* BaHfTe3 (R-3c): MACE-MPA-0 (machine-learned potential) formation energy -1.13 eV per atom
* Ga<sub>2</sub>Sb (gallium antimonide) (P6<sub>3</sub>/mmc), +2.4% strain along the [0001] axis, no transverse cell relaxation: SCAN density of states within about 0.2 eV of the Fermi level 0.407 states/eV per atom, uniaxial stress, positive in tension 1.314 GPa
* InGa<sub>4</sub>Sb<sub>5</sub> (indium gallium antimonide) (Imm2): PBEsol volume 29.7 Å³ per atom
* Sr3Ca3Pt3Ag2Au (C2): PBEsol density of states within about 0.4 eV of the Fermi level 0.408 states/eV per atom
* KICl2 (P63/mmc): r2SCAN hole mass (harmonic mean over directions) 1.929 m_e
* CCr<sub>2</sub>P<sub>2</sub> (R-3m): HSE06+D3(BJ) bulk modulus 256 GPa
* TiAlGe (P-62m): PET-OMat-S (machine-learned potential) lowest optical phonon at the zone centre (negative if imaginary) 104.3 cm⁻¹
* Cu<sub>2</sub>S<sub>3</sub>TeV (Cm), (001) plane strained biaxially by -0.75%: r2SCAN+D3(BJ) density of states within about 0.2 eV of the Fermi level 0.556 states/eV per atom, energy relative to the unstrained cell 0.676 meV/atom, mean in-plane stress, positive in tension -0.657 GPa
* Pt<sub>2</sub>InF<sub>8</sub> (platinum indium fluoride) (C2/m), (010) plane strained biaxially by +3%: r2SCAN density of states within about 0.4 eV of the Fermi level 0.212 states/eV per atom
* BaCrF<sub>6</sub> (barium chromium fluoride) (R-3m), (0001) plane strained biaxially by +1%: MACE-MPA-0 (machine-learned potential) (remark: without LO-TO splitting) highest zone-center phonon frequency 542 cm⁻¹
* Ba2GaVO6 (Fm-3m): r2SCAN lowest optical phonon at the zone centre (negative if imaginary) 86.72 cm⁻¹
* Sb<sub>2</sub>SnTe<sub>4</sub> (R-3m), uniaxially strained by -1.5% along [1-100]: LDA volume 30.7 Å³ per atom [observed: unstrained Sb2SnTe4 (R-3m): volume 31.94 Å³/atom (diffraction)]
* AsGa<sub>4</sub>Sb<sub>3</sub> (Pmm2): PET-OMat-S (machine-learned potential) formation energy -0.18 eV per atom
* intermetallic TaCoRh (C2/m), (001) plane strained biaxially by -0.5%: r2SCAN volume 13.7 Å³ per atom
* WVS3Te (P3m1): HSE06+D3(BJ) lowest optical phonon at the zone centre (negative if imaginary) 44.59 cm⁻¹
* O<sub>2</sub>Ti-II, (001) plane strained biaxially by -1.5%: PBEsol (remark: without LO-TO splitting) highest zone-center phonon frequency 825 cm⁻¹ [observed: unstrained O2Ti (rutile, P42/mnm): highest zone-centre phonon 826 cm⁻¹ (Raman)]